First-principles data

NbMnSi (P-62m) by DFT-r2SCAN → volume per atom 14.4 A^3/atom; vs experiment: volume 14.07 Å³/atom (diffraction)
Rb2Ir3O8 (R-3m) by DFT-r2SCAN (remark: the magnetic order is undecided) → largest local moment 0.39 μB, net magnetization 0.00 T, magnitude of the spin polarization at the Fermi level 0.00 %, energy by which FM order is favored over the best competing order -1 meV per magnetic atom
Na2HgO2 (I4/mmm) by DFT-r2SCAN → ρ 6.06 g/cm3, energy relative to the most stable decomposition products -143 meV atom⁻¹, cohesive energy 2.87 eV/atom
La4Sb3O4 (Amm2) by r2SCAN+rVV10 → bulk modulus K 74 GPa